[DFT-r2SCAN] Ni₅Pd₂ (space group Ibam): V/N = 12 A^3/atom
[DFT-r2SCAN] Co₂HfSi (space group Cmcm): V/N = 13 A^3/atom
[r2SCAN+rVV10] PbS (space group C2/m): V/N = 30 A^3/atom; vs measured: PbS (Fm-3m): volume = 26.06 Å³/atom (250 K, diffraction)
[r2SCAN+U] Zn2MnFe3O8 (space group C2/m): V/N = 11 A^3/atom